Simulation summary

With DFT-r2SCAN, we obtain for Li2LaScHg2Sb4 (P-3m1, no. 164) an energy of formation of -0.71 eV per atom.

With DFT-r2SCAN, we obtain for MoO3 (P2_1, no. 4) a net moment of 0.00 μB per atom.

With r2SCAN+rVV10, we obtain for KNaSb2Se4 (P1, no. 1) a volume of 30.2 Å³ per atom.

Calculations on PbCuOSe (P4/nmm, no. 129) with DFT-r2SCAN yield a density of 7.53 g/cm³, an energy above competing phases of 38 meV/atom, a cohesive energy of 3.71 eV/atom and a states at Fermi level of 0.44 per eV per atom.

Experiment gives VSi2 (P6222) a work function of 3.2 eV (298 K). With DFT-PBEsol, we obtain for the (0001) face of hexagonal VSi2 a work function of 4.21 eV.

Calculations on Tl2SiTe3 (Pnma, no. 62) with r2SCAN+rVV10 yield a bulk modulus of 23 GPa.

With DFT-r2SCAN, we obtain for Ni2BeZn (P4/mmm) a resistivity at 300 K of a square wire 8 nm wide in r2SCAN of 10.9 μΩ cm.

Calculations on NbTe3 (Cmcm) with r2SCAN+rVV10 yield an energy of formation of -0.43 eV per atom.

Calculations on NiAs-type BaO (P63/mmc) with DFT-r2SCAN yield a volume of 20.5 Å³ per atom.

With DFT-HSE06, we obtain for NaDyS2 (R-3m, no. 166) (remark: 4f levels left out) a calculated least direct gap of 4.06 eV.

Calculations on CaAl3(NO2)F12 (R-3m, no. 166) with r2SCAN+rVV10 yield a bulk modulus of 51 GPa.

With DFT-HSE06, we obtain for SrPb4Se5 (I4/m, no. 87) a calculated band gap of 1.51 eV.

Calculations on Tl2Ba2Mg11Sb2F34 (P-1, no. 2) with DFT-r2SCAN yield a Debye mean of the sound speeds of 3.00 km/s, a highest sound speed in any direction of 5.08 km/s, a lowest sound speed in any direction of 2.52 km/s, an acoustic impedance of a polycrystal of 22.1 MRayl and a least lattice thermal conductivity at 300 K by Cahill's model of 0.93 W/(m K).

With DFT-r2SCAN, we obtain for Co17Al15 (P4/mmm, no. 123) (remark: the magnetic order is undecided) a largest atomic moment of 2.24 μB, a magnetisation of 0.00 T, a size of the spin polarisation at Fermi level of 0.00 % and a lead of parallel spins over the best other order of -1 meV per magnetic atom.

Calculations on the (001) surface of K5InSe4 (P21/m) with r2SCAN+rVV10 yield an ionization potential of 3.17 eV.

With Boltzmann equation in PET-MAD, on a structure that the potential relaxed and DFT didn't, we obtain for Ca2SnO4 (P-62m) (temperature: 300) a share of the lattice thermal conductivity that is tunnelling between modes at 300 K by the Boltzmann equation in a learned potential of 17.02 %, a share of the heat-carrying phonons' scattering that is by four-phonon collisions at 300 K by the Boltzmann equation in a learned potential of 11.7 %, a free path beyond which half of the heat is carried at 300 K by the Boltzmann equation in a learned potential of 9.0 nm, a lattice thermal conductivity along a at 300 K by the Boltzmann equation in a learned potential of 2.33 W/(m K), a lattice thermal conductivity along b at 300 K by the Boltzmann equation in a learned potential of 2.33 W/(m K) and a lattice thermal conductivity along c at 300 K by the Boltzmann equation in a learned potential of 7.30 W/(m K).

Calculations on Ca2ScO3 (Immm, no. 71) with DFT-r2SCAN yield a shear modulus of 96 GPa and a Young's modulus of 234 GPa.

Calculations on Ir2Sn3 (P-3m1, no. 164) with r2SCAN, from the Fermi surface yield a mean plasma frequency of 4.37 eV.

With DFT-r2SCAN, we obtain for Lu2CdO4 (Fd-3m, no. 227) a density of 8.54 g/cm³, an energy above competing phases of 52 meV/atom and a cohesive energy of 6.08 eV/atom.

Calculations on LaNbO4 (P2_1, no. 4) with DD-r2SCANH with spin-orbit coupling yield an excess of the least direct gap over the band gap by DD-r2SCANH of 0.02 eV.

With r2SCAN+rVV10, we obtain for Hg5Bi2 (R-3m, no. 166) a density of 12.82 g/cm³, an energy above competing phases of 86 meV/atom, a cohesive energy of 1.17 eV/atom and a states at Fermi level of 0.36 per eV per atom.

Measurements on Cs3As7 (Pbca) find a volume of 36.98 Å³/atom (diffraction). Calculations on Cs3As7 (Cmc2_1, no. 36) with DFT-r2SCAN yield a volume of 41.9 Å³ per atom.

With DFT-HSE06, we obtain for Mg4P6N12Te (P6_3mc, no. 186) a calculated band gap of 4.94 eV.

With DFT-HSE06, we obtain for La2YGa2Al3O12 (I4_1/acd, no. 142) a calculated least direct gap of 5.48 eV and a calculated band gap with spin-orbit coupling of 5.47 eV.